Computed values

[DD-r2SCANH] cesium sodium scandium chloride double perovskite, +2% (001) biaxial strain: theoretical bandgap = 7.74 eV
[LC-ωPBE] AgCNS [C2/c], -0.5% biaxial strain in the (100) plane: theoretical bandgap = 8.50 eV [experiment: AgCNS (C2/c): band gap = 3.4 eV (powder, nanostructure, diffuse reflectance)]
[r2SCAN] CoPtAgAl₃ [I4/mmm, #139]: theoretical bandgap = 0.00 eV
[QSGW] ordered Ga₀.₂₅Al₀.₇₅P [Pmm2, #25], -1.5% (100) biaxial strain: theoretical bandgap = 2.25 eV
[MVS] Ta₂Nb₂C₃ [C2/m, #12]: theoretical bandgap = 0.00 eV
[M06-SX] CaBeP₂Te₃Se₃ [P1, #1]: theoretical bandgap = 1.93 eV
[GAM] CrP₂Se₆ [R3, #146], +1.5% (0001) biaxial strain: theoretical bandgap = 0.00 eV
[HSE06+D3] CHI₃ [P6₃, #173], at a pressure of 8 GPa: theoretical bandgap = 2.16 eV